| formula | symmetry | case | functional | remark | highest zone-center phonon frequency [cm-1] | measured |
|---|---|---|---|---|---|---|
| tetragonal CoPt2Cu | P4/mmm, tetragonal | - | PBEsol | without LO-TO splitting | 259 | - |
| rock-salt CdO | - | +2.4% biaxial strain in (001), no Poisson relaxation | PBEsol | without LO-TO splitting | 263 | unstrained CdO (rocksalt, Fm-3m): highest zone-centre phonon 262 cm⁻¹ (infrared measurements) |